Calculated properties

Compound & Symmetry & System & Theory & Remark & Result & lab value \\
\hline
matlockite-type terbium oxychloride & - & - & PBEsol & - & lattice constant a 3.876 Å; lattice constant c 6.606 Å & a = 3.928, c = 6.656 Å (293 K, powder X-ray diffraction) \\
AuSnSb2 & I-42d & In at the Sn position, sublattice concentration 1/8 & HSE06 & - & density of states within about 0.4 eV of the Fermi level 0.405 states/eV per atom & - \\
Zr4GeC2As & P-6m2 & - & PBEsol & - & elastic constant C33 278.2 GPa; elastic constant C44 124.7 GPa; Poisson's ratio (Hill average) 0.248; longitudinal speed of sound in a polycrystal 6.500 km/s; transverse speed of sound in a polycrystal 3.761 km/s; elastic Debye temperature 492.4 K & - \\
Co2PtCu4 & P1 & - & MACE-MPA-0 (machine-learned potential) & - & bulk modulus 158 GPa & - \\
InGa2AlAs4 & Pmm2 & Fe substituting for Ga (site 1 of 2), 1 in 8 & LDA & doubtful: the moment doesn't fit the electron count, so bands are partly filled on this k-mesh & net spin moment of the cell 4.159 μB; largest spin moment on one atom 2.962 μB & - \\
cotunnite-type europium dichloride & - & (010) surface plane, 4.4 Å slab & r²SCAN & - & largest spin moment on one atom 6.923 μB & - \\
RbClF & I4/mmm & (110) surface plane, 8.4 Å slab & vdW-DF-cx & - & surface energy 0.27 J/m2 & - \\
Ru2Ir2CuAl3 & R-3m & (10-10) surface plane, 6.1 Å slab & SOGGA & - & density of states within about 0.2 eV of the Fermi level 1.011 states/eV per atom & - \\
Sc3InO6 & R-3 & Pb substituting for Sc (site 1 of 2), 1 in 12 & TASK & - & net spin moment of the cell 1 μB; largest spin moment on one atom 0.284 μB & - \\
γ-nickel & - & Ta at a substitutional site, sublattice concentration 1/27 & PBEsol & - & substitution energy -1.13 eV & - \\
LaPd6Bi & P4/mmm & neutral La vacancy, 32-atom cell, from the pure elements & r²SCAN & - & formation energy 4.53 eV & - \\
ordered SnS1.5Te0.5 & P3m1 & - & r²SCAN+D3(BJ) & - & lattice constant a 3.755 Å; lattice constant c 12.38 Å & - \\